DFT results

K$_{3}$Sr$_{2}$IrO$_{6}$ (space group C2/m) / r2SCAN / computed E$_{g}$ 0.44 eV
ordered CsAuI$_{0.5}$Cl$_{2.5}$ (space group I4mm) / HSE06 / computed E$_{g}$ 1.29 eV
Cs$_{3}$Bi$_{2}$Br$_{9}$ perovskite / HSE06 with spin-orbit coupling / computed E$_{g}$ 2.24 eV [expt.: optical gap = 2.46 eV (layered vacancy-ordered perovskite, powder, UV-vis reflectance)]
CaC2 (space group Pnma) / HSE06 / computed E$_{g}$ 3.58 eV